Calculated properties

We ran DFT-PBEsol on the (001) surface of In3Se2S2 [C2/m] (6.6 Å film) and found that its calculated bandgap is 0.0 eV.

We ran DFT-r2SCAN on Al2 Pd1 Pt1 Zr2 [Amm2] and found that its density of states within about 0.4 eV of the Fermi energy is 0.588 states/eV per atom.

When a vanadium-for-platinum substitution (site 1 of 3) in tetragonal Pt3Al [P4/mbm] (substituted fraction x = 1/24) is calculated with r2SCAN+rVV10 (remark: doubtful: the cell's symmetry or starting geometry may have kept it from a lower structure), the density of states within about 0.4 eV of the Fermi energy is 0.513 states/eV per atom, the degree of spin polarisation around E_F is 11.26 %, the total spin moment m_s of the cell is 1.005 μB and the maximum local spin moment is 1.254 μB.

We ran DFT-PBEsol on a gold-for-molybdenum substitution in molybdenum monoboride [C2/c] (substituted fraction x = 1/14) and found that its density of states within about 0.4 eV of the Fermi energy is 0.429 states/eV per atom.

We ran GAM on Sb1 Sr1 Y1 [I4/mmm] and found that its single-crystal elastic constant C33 is 59.52 GPa, its single-crystal elastic constant C44 is 18.74 GPa and its polycrystalline Poisson's ratio ν (Hill average) is 0.252.

We ran r2SCAN+SOC on the Ag7 Cu3(010) surface [Amm2] (7.9 Å thick film) and found that its work function φ is 4.2 eV.

We ran DFT-r2SCAN on the In1 S1 Se1 Zr1(11-20) surface [R3m] (3.6 Å thick film) and found that its mean nearest-neighbour distance is 2.652 Å, its film thickness t from the outermost nuclear positions is 2.774 Å and its min. internuclear distance is 2.455 Å.

We ran BEEF-vdW on the Co4 Pd1 Sc5(101) surface [P4/mmm] (9.1 Å thick film) (remark: doubtful: it includes the strain energy of another functional's geometry) and found that its surface energy γ is 2.1 J m-2.

We ran DFT-HSE06 on a neutral copper monovacancy in Ag1 Cu4 Gd1 [F-43m] (24 atoms per supercell) and found that its density of states within about 0.4 eV of the Fermi energy is 0.356 states/eV per atom, its degree of spin polarisation around E_F is -11.47 %, its total spin moment m_s of the cell is 29.81 μB and its maximum local spin moment is 7.161 μB.

We ran PET-OMat-S (machine-learned potential) on Si4 Y3 Zn2 [C2/m] (remark: without LO-TO splitting) and found that its top zone-centre optical mode is 423 cm⁻¹.

When neutral hydrogen at an interstitial site in In1 N7 Sc6 [R-3] (28-atom cell, chemical potentials of the pure elements) is calculated with rSCAN (remark: doubtful: it includes the strain energy of another functional's geometry), the defect formation energy is 1.4 eV.

We ran DFT (LDA) on Hf2 Ni1 Pt1 Si2 [R3m] and found that its directional harmonic mean hole mass ⟨1/m_h*⟩⁻¹ is 0.747 m_e.

When Ni2 P3 Ti4 [Amm2] is calculated with MACE-MPA-0 (machine-learned potential), the volume is 13 Å³ per atom.

We ran DFT-r2SCAN on a neutral Hf-on-Ti antisite (site 1 of 3) in Ti5Hf2C2N5 [C2/m] (42-atom cell, from the pure elements) (remark: doubtful) and found that its defect formation energy is 0.0 eV.

We ran PET-MAD-S 1.6 (machine-learned potential) on Ag1 Cu9 [C2/m] and found that its wavenumber of the lowest-lying optical phonon at the Brillouin zone centre (negative if imaginary) is 77.75 cm⁻¹.

When O5 Rh1 W1 [Pmma] is calculated with AM05, the magnetization M is 0.0 μB per atom.

When a magnesium-for-lithium substitution (site 1 of 3) in Li3 Np1 O4 [Fmmm] (substituted fraction x = 1/12) is calculated with DFT-PBEsol, the unit cell dimension a is 6.323 Å, the lattice parameter b is 8.216 Å, the unit-cell parameter c is 12.79 Å, the average bond length at the dopant site (6 nearest neighbors) is 2.129 Å and the ΔV_atom/V_atom is 0.719 %.

We ran DFT-PBEsol on the H1 S1 Sc1(11-20) surface [P-6m2] (8.7 Å thick film) and found that its electron affinity χ is 3.6 eV.

We ran r2SCAN+D4 on a thallium-for-aluminum substitution in Ag4 Al1 La5 [P4/mmm] (substituted fraction x = 1/4) and found that its density of states within about 0.4 eV of the Fermi energy is 0.935 states/eV per atom.

We ran PET-OMAD-S (machine-learned potential) on a silicon-for-phosphorus substitution (next to 4 In) in Al1 In2 N2 P1 [Pm] (substituted fraction x = 1/4) and found that its ΔE_sub is 1.5 eV.

When an aluminum-for-tin substitution in Cd3 Se4 Sn1 [I-42m] (substituted fraction x = 1/4) is calculated with DFT-HSE06, the calculated largest energy gap near the Fermi level is 0.864 eV and the calculated highest occupied to lowest unoccupied eigenvalue gap is 0.000 eV.

When the Cd1 Cs2 Ge1 Te4(100) surface [I-42m] (9.0 Å thick film) is calculated with HISS+SOC, the calculated smallest direct gap is 2.132 eV.

When As substituting for S (site 1 of 2) in BaCu2GeS4 [P3121] (1 in 36) is calculated with HSE12, the calculated largest energy gap near the Fermi level is 1.376 eV, the total spin moment m_s of the cell is 1 μB and the maximum local spin moment is 0.291 μB. Experiment gives undoped BaCu2GeS4 (P3121) a band gap of 2.47 eV (powder).

We ran DFT-PBEsol on a neutral scandium-on-lanthanum antisite in lanthanum scandium oxide [P-6m2] (45-atom cell, chemical potentials of the pure elements) and found that its defect formation energy is -0.3 eV.